DFT results

tetragonal silver gallium sulfide, starting from the monoclinic Cc structure; PBE+D3; volume: 21.4 Å³/atom; vs experimental value: volume 21.15 Å³/atom (diffraction)
monoclinic PtSnZr2S8 [C2/m, #12], (100)-plane biaxial strain: +1.2%; GFN1-xTB (tight binding); volume: 20.4 Å³/atom
tetragonal ZrWS4 [I-4, #82]; DFT (PBE); volume: 27.0 Å³/atom
tetragonal AlScLa2O6 [P4/mmm, #123], 4.5 GPa; DFT (PBE); volume: 12.1 Å³/atom
simple cubic bismuth; WC; volume: 33.8 Å³/atom; vs experimental value: Bi (R-3m): volume 35.38 Å³/atom (diffraction)
tetragonal Nb2SrBaO6 [P4/mmm, #123], (100)-plane biaxial strain: +1%; DFT (PBE); volume: 13.9 Å³/atom
hexagonal tungsten disilicide [P6_222, #180], (11-20)-plane biaxial strain: -2%; DFT (r2SCAN); volume: 13.0 Å³/atom; vs experimental value: unstrained WSi2 (I4/mmm): volume 13.48 Å³/atom (diffraction)
trigonal MoW2 [P-3m1, #164]; EAM (force field); volume: 15.9 Å³/atom
trigonal GaInSb2N4 [P3m1, #156]; PET-OMAD-S (machine-learned potential); volume: 16.7 Å³/atom
tetragonal Ta3SbSe10 [P4mm, #99]; DFT (PBEsol); volume: 42.8 Å³/atom
monoclinic indium disilicate (In2Si2O7) [C2/m, #12]; PET-OMat-S (machine-learned potential); volume: 12.4 Å³/atom; vs experimental value: volume 11.89 Å³/atom (300 K, diffraction)
trigonal Al2WNbN4 [P3m1, #156]; DFT (PBEsol); volume: 11.4 Å³/atom
orthorhombic In3Ag5Sb4 [Pmm2, #25], (001)-plane biaxial strain: +1.6%; MACE-MPA-0 (machine-learned potential); volume: 24.5 Å³/atom
cubic Ga4Mn [Im-3m, #229], uniaxial strain ∥ [111]: +3%; DFT (PBE); volume: 18.0 Å³/atom
trigonal TiTaS3Te [P3m1, #156], 0.5 GPa; r2SCAN+D3(BJ); volume: 21.1 Å³/atom
TaSiC2 [P3m1]; PET-OMat-S (machine-learned potential); volume: 12.4 Å³/atom
trigonal GaAlIn2N4 [P3m1, #156], uniaxial strain ∥ [11-20]: -0.8%; SevenNet-l3i5 (machine-learned potential); volume: 13.5 Å³/atom
orthorhombic LiNa2S3 [Amm2, #38], 1.5 GPa; PET-OMat-S+D3(BJ) (machine-learned potential); volume: 18.8 Å³/atom
low cristobalite (silica), uniaxial strain ∥ [001]: -2%; SevenNet-l3i5 (machine-learned potential); volume: 15.0 Å³/atom; vs experimental value: unstrained SiO2 (P41212): volume 14.36 Å³/atom (301 K, diffraction)
hexagonal Pb3Zn [P6_3/mmc, #194]; DFT (r2SCAN); volume: 27.7 Å³/atom
tetragonal ZnLi2OSe [P4/mmm, #123], uniaxial strain ∥ [100]: +1.2%; DFT (PBE); volume: 13.0 Å³/atom
TiNbCu2 [P4mm]; DFT (r2SCAN); volume: 14.6 Å³/atom
monoclinic Ti8Si5Ge3 [Pm, #6], uniaxial strain ∥ [010]: +1%; DFT (PBE); volume: 15.6 Å³/atom
rhombohedral CdSc4As4S [R3m, #160]; DFT (PBE); volume: 28.2 Å³/atom
CuGa2 [Amm2], at 1.5 GPa; CHGNet 0.3.0 (machine-learned potential); volume: 16.2 Å³/atom; vs experimental value: CuGa2 (P4/mmm) at ambient pressure: volume 15.59 Å³/atom (diffraction)
monoclinic TiZr2HfO8 [Pm, #6], (001)-plane biaxial strain: -1.2%; DFT (PBEsol); volume: 11.0 Å³/atom
tetragonal NiCoHfSi2 [I-4m2, #119], (001)-plane biaxial strain: -0.8%; DFT (PBEsol); volume: 13.0 Å³/atom
rhombohedral Cu3Co2 [R-3m, #166], (0001)-plane biaxial strain: +1.5%; EAM (force field); volume: 11.8 Å³/atom
cubic InSn3 [Pm-3m, #221]; DFT (PBE); volume: 27.9 Å³/atom
lanthanum stannate pyrochlore; DFT (PBEsol); volume: 13.9 Å³/atom
monoclinic LaKSiS4 [P2_1/m, #11], (001)-plane biaxial strain: +2.4%; DFT (r2SCAN); volume: 26.9 Å³/atom
hexagonal close-packed aluminum; DFT (PBE); volume: 16.6 Å³/atom; vs experimental value: Al (Fm-3m): volume 16.60 Å³/atom (diffraction)